When Zn₃SSe₂ [P3m1] is calculated with r2SCAN meta-GGA, the calculated width of the largest electronic gap close to E_F is 1.973 eV and the calculated E_gap (HOMO-LUMO) is 1.973 eV.
When BaCu₃InS₄ [Ama2] is calculated with HSE06 hybrid DFT, the calculated width of the largest electronic gap close to E_F is 2.011 eV and the calculated E_gap (HOMO-LUMO) is 2.011 eV. In the lab, it shows a band gap of 2.02 eV (UV-vis diffuse reflectance).
We ran HSE06 hybrid DFT on a Cd-for-Zn substitution in ZnIn₂SnAs₄ [I-42m] (1/4 substitution) and found that its calculated width of the largest electronic gap close to E_F is 0.457 eV and its calculated E_gap (HOMO-LUMO) is 0.457 eV.
When Ag substituting for Sn in a sheet of SnAt2 (1 in 12) is calculated with DFT (PBEsol), the calculated width of the largest electronic gap close to E_F is 1.529 eV and the calculated E_gap (HOMO-LUMO) is 0.000 eV.
When a neutral S vacancy (site 2 of 2) in MgHgS₂ [Pmc2₁] (calculated in a cell of 32 atoms) is calculated with RS-DDH, the calculated width of the largest electronic gap close to E_F is 2.710 eV and the calculated E_gap (HOMO-LUMO) is 2.710 eV.
We ran r2SCAN+D3(BJ)-ATM on a Se-for-O substitution (4-fold site) in orthorhombic CaGeO₃ perovskite (1/24 substitution) and found that its calculated width of the largest electronic gap close to E_F is 1.866 eV and its calculated E_gap (HOMO-LUMO) is 1.866 eV.
When orthorhombic perovskite KNbO₃ is calculated with LC-ωPBE, the calculated width of the largest electronic gap close to E_F is 8.734 eV and the calculated E_gap (HOMO-LUMO) is 8.734 eV.
We ran DFT-LDA on a neutral native S interstitial in KLaGeS₄ [P2₁] (calculated in a cell of 28 atoms) and found that its calculated width of the largest electronic gap close to E_F is 2.234 eV and its calculated E_gap (HOMO-LUMO) is 2.234 eV. When undoped KLaGeS4 (monoclinic, P21) is measured, the band gap is 3.4 eV.
We ran B3LYP on NaVF₄ [P2₁/c] (remark: doubtful) and found that its calculated width of the largest electronic gap close to E_F is 3.248 eV.
When a neutral native Cd interstitial in CdSnCl₆ [R-3] (calculated in a cell of 32 atoms) is calculated with LAK, the calculated width of the largest electronic gap close to E_F is 1.437 eV and the calculated E_gap (HOMO-LUMO) is 1.309 eV.
When Cd₃ZnS₄ [P3m1] is calculated with DD-RSH-CAM, the calculated width of the largest electronic gap close to E_F is 2.793 eV and the calculated E_gap (HOMO-LUMO) is 2.793 eV.
We ran DD-RSH-CAM on Mg3Zn4O7 [C2/m] and found that its calculated width of the largest electronic gap close to E_F is 5.758 eV and its calculated E_gap (HOMO-LUMO) is 5.758 eV.
We ran HSE06 hybrid DFT on a Se-for-S substitution in cubic TiS₂ (x_Se = 12.5%) and found that its calculated width of the largest electronic gap close to E_F is 0.581 eV and its calculated E_gap (HOMO-LUMO) is 0.581 eV. In experiments on undoped TiS2 (CdI2 type, P-3m1), the band gap is 0.3 eV (single crystal).
When MgSnZn₂O₄ [Cm] is calculated with DFT-LDA, the calculated width of the largest electronic gap close to E_F is 1.331 eV and the calculated E_gap (HOMO-LUMO) is 1.331 eV.
When Mn₂RuC₆N₆ [P-31m] is calculated with evGW0@r2SCAN, the calculated width of the largest electronic gap close to E_F is 5.510 eV and the calculated E_gap (HOMO-LUMO) is 5.510 eV.
When MgZn₂Te₃ [Cc] is calculated with r2SCAN+D3(BJ), the calculated width of the largest electronic gap close to E_F is 2.234 eV and the calculated E_gap (HOMO-LUMO) is 2.234 eV.
When a free-standing 2D crystal of Hf₂Sn₂PtSe₁₀ is calculated with HSE12, the calculated width of the largest electronic gap close to E_F is 1.755 eV and the calculated E_gap (HOMO-LUMO) is 1.755 eV.
When a neutral Mg vacancy in Ca₂MgSbBi [Cmc2₁] (calculated in a cell of 30 atoms) is calculated with vdW-DF3-opt2, the calculated width of the largest electronic gap close to E_F is 0.339 eV and the calculated E_gap (HOMO-LUMO) is 0.000 eV.
When ZnSnO₃ [R32] is calculated with HSE06 hybrid DFT, the calculated width of the largest electronic gap close to E_F is 3.044 eV and the calculated E_gap (HOMO-LUMO) is 3.044 eV. Measurements on ZnSnO3 (R-3) find a band gap of 3.7 eV (powder, optical absorption).
We ran HISS on an As-for-Se substitution in K₂PbSSe [P-1] (1/6 substitution) and found that its calculated width of the largest electronic gap close to E_F is 0.793 eV, its calculated E_gap (HOMO-LUMO) is 0.778 eV, its total magnetic moment per cell is 1 μ_B and its maximum spin magnetic moment on a single atom is 0.461 μ_B.
We ran PBE0+SOC on a neutral S vacancy (next to 4 Pb and 2 Sn) in Pb₃CdSn₂S₆ [P-1] (calculated in a cell of 36 atoms) (remark: doubtful: differences from other cells or methods may come from unequal k-meshes, smearings or other settings) and found that its calculated width of the largest electronic gap close to E_F is 0.758 eV and its calculated E_gap (HOMO-LUMO) is 0.758 eV.
When a P-for-Te substitution (next to 2 Mg and 2 Zn) in MgCdZnTe₃ [Imm2] (1/15 substitution) is calculated with HSE06 hybrid DFT, the calculated width of the largest electronic gap close to E_F is 2.141 eV and the calculated E_gap (HOMO-LUMO) is 0.000 eV.
When NaGaO₂ [I-42d] is calculated with HSE06 hybrid DFT, the calculated width of the largest electronic gap close to E_F is 4.494 eV and the calculated E_gap (HOMO-LUMO) is 4.494 eV.
When a Te-for-W substitution in ReO3-type WO₃ (1/8 substitution) is calculated with HSE06 hybrid DFT, the calculated width of the largest electronic gap close to E_F is 1.676 eV and the calculated E_gap (HOMO-LUMO) is 1.676 eV. Experimentally, undoped WO3 (phase not stated) has a band gap of 2.8 eV (indirect, approximate).